DFT results

- TaMoRhPt (space group Pmmm): r2SCAN V/N 15.3 Å³/atom
- monoclinic CuGaTeS (space group Cc): LDA V/N 21.8 Å³/atom
- rhombohedral Rb3Sc2AlSb3H3 (space group R3): HSE06 V/N 30.2 Å³/atom
- cubic SrPdF6 (space group Fm-3m), under biaxial strain of +3% in the (001) plane: HSEsol V/N 20.4 Å³/atom
- tetragonal RhPt3 (space group I4/mmm): optB88-vdW V/N 15.4 Å³/atom
- tetragonal Al6PAs3Sb2 (space group P-4m2): r2SCAN V/N 24.5 Å³/atom
- Ni2B (space group I4/mcm), +2.4% uniaxial strain along [001]: HSE06 V/N 8.6 Å³/atom; vs experiment: unstrained Ni2B (I4/mcm): volume 8.82 Å³/atom (diffraction)
- L12 HfIr3: PET-OMAD-S (machine-learned potential) V/N 15.1 Å³/atom; vs experiment: volume 15.23 Å³/atom (diffraction)
- rhombohedral In5N2AsSb2 (space group R3m): r2SCAN V/N 25.1 Å³/atom
- Sr4AsSbBr2 (space group P2/m): r2SCAN V/N 35.2 Å³/atom
- monoclinic Sr2ZnCd3Al2Si2 (space group C2): r2SCAN V/N 22.3 Å³/atom
- monoclinic Sb2AsS2 (space group C2/m): HSE06+D3(BJ) V/N 22.5 Å³/atom; vs experiment: volume 24.04 Å³/atom (diffraction)
- orthorhombic BaSrMgAs2 (space group Cmc21): PET-OMAD-S (machine-learned potential) V/N 29.8 Å³/atom
- orthorhombic AgAlO2 (space group Pna21): r2SCAN V/N 12.7 Å³/atom; vs experiment: volume 12.73 Å³/atom (diffraction)
- tetragonal BaRh2Sb2 (space group I4/mmm): TM V/N 24.0 Å³/atom
- tetragonal NaBaTi2O6 (space group P4/mmm): r2SCAN V/N 12.2 Å³/atom